Simulation summary

Compound & Symmetry & Case & Functional & Calculated band gap [eV] & expt. \\
\hline
AgCo & R3̄m & at 8 GPa & PBEsol+DMFT & 0.00 & - \\
K2AgRhCl6 & Fm-3m & - & OFR2 & 0.74 & - \\
BeCd₃S₂Te₂ & Pm & +1.5% biaxial strain in the (001) plane, other dimensions held & LC-ωPBE & 6.05 & - \\
GaInS₃ & P6₁ & - & B1WC & 3.17 & band gap 2.73 eV (imaging spectroscopic ellipsometry) \\